| Formula | Symmetry | System | Functional | Remark | Result | observed |
|---|---|---|---|---|---|---|
| MgAu2P | Cmcm, orthorhombic | - | AM05 | - | mean density of states in a window of roughly ±0.4 eV centred on EF 0.241 states/eV per atom | - |
| V2S2SeTe | P3m1, trigonal | at the lattice parameters of Mo2S2SeTe | hybrid DFT (HSE06) | - | highest spin magnetic moment among all atomic sites 1.248 Bohr magnetons | - |
| Co4NiSi10 | I4/mmm, tetragonal | - | DFT-PBEsol | - | E_form -0.58 eV/atom | - |
| ScInZn2Al2O8 | Pm, monoclinic | pressurized to 3 GPa | DFT-PBE | doubtful | harmonic average of the effective mass of holes over crystal directions 1.835 m_e | - |
| CaO | - | - | DFT-PBEsol | - | atomic volume 13.5 Å³ per atom | volume = 13.97 Å³/atom (293 K, diffraction) |
| antiperovskite Li3OF | Pm-3m, cubic | - | DFT-PBEsol | - | E_form -2.13 eV/atom | - |
| In3GaSe2S2 | P3m1 | - | PET-MAD-S 1.6+D3(BJ) (machine-learned potential) | without LO-TO splitting | maximum zone-center phonon frequency (no LO-TO splitting) 296 cm-1 | - |
| Zn2InAl3O8 | Cm, monoclinic | [100] axis strained uniaxially by +1% | MACE-MPA-0 (machine-learned potential) | - | atomic volume 10.9 Å³ per atom | - |
| WTiSe3Te | - | ultrathin sheet, strained +0.75% along both in-plane axes | DFT-PBE | - | theoretical Eg 0.00 eV | - |
| SnSi2CGe2 | P3m1, trigonal | pressurized to 15 GPa | DFT-PBEsol | - | atomic volume 16.8 Å³ per atom | - |
| TiS2 | P6_3/mmc, hexagonal | - | DFT (r2SCAN) | doubtful | mean density of states in a window of roughly ±0.2 eV centred on EF 0.178 states/eV per atom | - |
| 2H-CuScO2 | P6_3/mmc, hexagonal | (0001) biaxial strain, ε = -1% | DFT-PBEsol | doubtful | harmonic average of the effective mass of holes over crystal directions 1.758 m_e; mean biaxial stress (tension positive) -2.424 GPa | - |